DFT results

Within vdW-DF2, LaVI5O16 (P21/c) is found to have a V spin magnetic moment m_s of 0.67 μ_B.
D022 TaPd₃ was studied in optB88-vdW, where its mean atomic volume equals 15.5 Å3/atom. When TaPd3 (I4/mmm) is measured, the volume is 15.01 Å³/atom (diffraction).
NaBa₂Cu₃S₅ (C2/m) was studied in BLYP, where its formation energy equals -1.05 eV per atom.
RbSc(SeO₃)₂ (P6₃mc) was studied in r2SCAN+rVV10, where its E_coh equals 4.69 eV per atom.
β-LiGaO₂ (at the r2SCAN geometry) was studied in HSE06, where its theoretical energy gap equals 5.08 eV. In the lab, it shows a band gap of 5.2 eV.
GdAl2 (Fd-3m) was studied in rVV10, where its a-axis lattice constant equals 7.901 Å. As measured, it has a = 7.9 Å (powder).
Within r2SCAN with spin-orbit coupling, Ba₂BiInSe₅ (Cmc2₁) (structure relaxed with r2SCAN+rVV10) is found to have a theoretical energy gap of 1.33 eV. In the lab, it shows an optical gap of 1.4 eV (powder, 298 K, diffuse reflectance).
Within LDA, Li2Pd3B (P4332) is found to have a formation energy of -0.47 eV per atom.
Within r²SCAN, C40 VSi₂ (P6₄22) is found to have a net spin moment of 0.06 Bohr magnetons per atom.
Pb₂(VO)₃(SeO₃)₅ (Pnma) was studied in r2SCAN+U, where its a-axis lattice constant equals 17.003 Å, its lattice parameter b equals 10.741 Å and its c equals 9.064 Å. In the lab, it shows a = 17.013, b = 10.71, c = 9.059 Å (293 K, diffraction, on the paper's own axes).
Within revPBE, Co₃O₄ (Fd3̄m) (remark: without LO-TO splitting) is found to have a highest phonon wavenumber at q = 0 (without LO–TO splitting) of 608 cm⁻¹. Measurements on Co3O4 (Fd-3m) find a highest zone-centre phonon of 688 cm⁻¹ (cubic spinel, powder, Raman spectroscopy).
Within BEEF-vdW, chalcopyrite CdSiAs₂ (I4̄2d) is found to have an a-axis lattice constant of 6.017 Å and a c of 11.085 Å. Experiment gives it a = 5.884, c = 10.882 Å (chalcopyrite, 298 K).
Within revPBE, Cr₂GaC (P6₃/mmc) is found to have an a-axis lattice constant of 2.896 Å and a c of 12.615 Å. As measured, it has a = 2.884, c = 12.605 Å (powder XRD).
Within QSGW with the vertex, zinc blende AlAs (F4̄3m) (at the r2SCAN geometry) is found to have a theoretical energy gap of 2.53 eV. In experiments on it, the band gap is 2.16 eV.
Within HSEsol, monoclinic Ag₂Te is found to have a mean atomic volume of 22.1 Å3/atom. In the lab, Ag2Te (P21/c) shows a volume of 22.56 Å³/atom (297 K, diffraction).
Within r2SCAN+rVV10, B3 BeTe is found to have a G_iso of 42.9 GPa, an aggregate Young's modulus of 104 GPa, an effective isotropic Poisson ratio of 0.214, an elastic constant C11 of 103 GPa, an elastic constant C12 of 39.9 GPa and an elastic constant C13 of 39.9 GPa. Experimentally, BeTe (F-43m) has a C11 of 89 GPa (film, Raman frequencies of folded acoustic phonons).